First-principles data

When a (11-20) slab of Hf<sub>4</sub>ZnInC<sub>2</sub> (P-6m2, no. 187) (slab thickness = 8.2 Å) is calculated with hybrid DFT (HSE06), the calculated band gap is 0.00 eV. When Hf<sub>4</sub>Ta<sub>4</sub>MnRu<sub>7</sub> (P-43m, no. 215) is calculated with hybrid DFT (HSE06), the calculated band gap is 0.00 eV. When Zr<sub>3</sub>Co<sub>4</sub>Ge<sub>4</sub> (Immm, no. 71) is calculated with DFT (r2SCAN), the calculated band gap is 0.00 eV. We ran hybrid DFT (HSE06) on a (001) slab of V<sub>3</sub>Ru (Cmcm, no. 63) (slab thickness = 6.3 Å) and found that its calculated band gap is 0.00 eV. We ran HSE12 on V<sub>5</sub>Mo<sub>4</sub>Rh (P4/mmm, no. 123) and found that its calculated band gap is 0.00 eV. We ran hybrid DFT (HSE06) on the (110) surface of half-Heusler ZrNiGe (F-43m) (8.2 Å film) and found that its calculated band gap is 0.37 eV. When a (110) slab of CdS (P4<sub>2</sub>/mnm, no. 136) (slab thickness = 12.5 Å) is calculated with DFT (LDA), the calculated band gap is 0.00 eV. Measurements on bulk CdS (P63mc) find a band gap of 2.4 eV (bulk). When a (110) slab of SrY<sub>4</sub>In<sub>5</sub> (P4/mmm, no. 123) (slab thickness = 5.3 Å) is calculated with HISS, the calculated band gap is 0.00 eV. When Cs2ScAgF6 (Fm-3m) is calculated with DFT (PBEsol), the calculated band gap is 3.50 eV. We ran HSE12+SOC on ScAlGe (C2/m, no. 12) and found that its calculated band gap is 0.00 eV. We ran PBEsol+DMFT on a (110) slab of IrCoAl<sub>2</sub> (P4/mmm, no. 123) (slab thickness = 8.3 Å) and found that its calculated band gap is 0.00 eV. We ran DD-r²SCANH on Ba<sub>5</sub>Bi<sub>2</sub>O<sub>2</sub> (C2/m, no. 12) and found that its calculated band gap is 1.64 eV. When the (010) surface of KNO2 (P21/c) (14.3 Å film) is calculated with HSEsol, the calculated band gap is 4.21 eV. When Sr<sub>3</sub>LaMgIn<sub>3</sub> (R3m, no. 160) is calculated with vdW-DF-C09, the calculated band gap is 0.00 eV. When a (100) slab of AgCu (P4/nmm, no. 129) (slab thickness = 8.5 Å) is calculated with hybrid DFT (HSE06), the calculated band gap is 0.00 eV. We ran HSEsol on a (010) slab of PbHfO<sub>3</sub> (P2<sub>1</sub>/m, no. 11) (slab thickness = 8.6 Å) and found that its calculated band gap is 3.96 eV. As measured, bulk PbHfO3 (perovskite, Pbam) has a band gap of 3.4 eV (optical measurement). When TiVS<sub>3</sub> (P2<sub>1</sub>/m, no. 11) is calculated with WC, the calculated band gap is 0.00 eV. When AgAlTe<sub>2</sub> (Pmn2<sub>1</sub>, no. 31) is calculated with DFT (LDA), the calculated band gap is 0.00 eV. In the lab, AgAlTe2 (chalcopyrite, I-42d) shows a band gap of 2.27 eV (direct). We ran hybrid DFT (HSE06) on a (110) slab of Cu<sub>8</sub>Si (I4/mmm, no. 139) (slab thickness = 16.0 Å) and found that its calculated band gap is 0.00 eV. When a (101) slab of TaPd<sub>5</sub>Al<sub>4</sub> (P4/mmm, no. 123) (slab thickness = 11.6 Å) is calculated with HSE12s, the calculated band gap is 0.00 eV. When LaZnNiGe<sub>2</sub> (I-4m2, no. 119) is calculated with DFT (r2SCAN), the calculated band gap is 0.00 eV. When a (100) slab of matlockite-type BaFI (slab thickness = 6.9 Å) is calculated with hybrid DFT (HSE06), the calculated band gap is 4.07 eV. We ran hybrid DFT (HSE06) on a (101) slab of NbRu<sub>3</sub>Ge<sub>2</sub> (P4/mmm, no. 123) (slab thickness = 5.7 Å) and found that its calculated band gap is 0.00 eV. We ran HSE06+D3(BJ) on an atomically thin sheet of Hf<sub>2</sub>VS<sub>4</sub>Se<sub>2</sub> (C2/m, no. 12) (1-layer) (remark: doubtful) and found that its calculated band gap is 0.57 eV. We ran hybrid DFT (HSE06) on a (11-20) slab of BaMgAuZn (R3m, no. 160) (slab thickness = 4.7 Å) and found that its calculated band gap is 0.00 eV. We ran DFT (PBEsol) on Ca<sub>7</sub>MgC<sub>16</sub> (Fmmm, no. 69) and found that its calculated band gap is 1.64 eV. When a (100) slab of Ir<sub>2</sub>Si (Pnma, no. 62) (slab thickness = 10.5 Å) is calculated with HSEsol, the calculated band gap is 0.00 eV. We ran r²SCAN+D3(BJ)-ATM on a (100) slab of ZnSeF (C2, no. 5) (slab thickness = 10.2 Å) and found that its calculated band gap is 1.53 eV. When Bi<sub>2</sub>SnO<sub>5</sub> (Cmc2<sub>1</sub>, no. 36) is calculated with hybrid DFT (HSE06), the calculated band gap is 2.93 eV. When a (010) slab of Cd<sub>2</sub>ZnTe<sub>3</sub> (Cc, no. 9) (slab thickness = 6.7 Å) is calculated with r²SCAN+D3(BJ)-ATM, the calculated band gap is 1.98 eV. When the (10-10) surface of Ni2Si (P-62m) (11.1 Å film) is calculated with hybrid DFT (HSE06), the calculated band gap is 0.00 eV. In the lab, bulk Ni2Si (Pnma) shows a band gap of 0 eV (metallic, no gap). We ran DFT (PBEsol) on a (100) slab of YRuSi (P4/nmm, no. 129) (slab thickness = 10.4 Å) and found that its calculated band gap is 0.00 eV.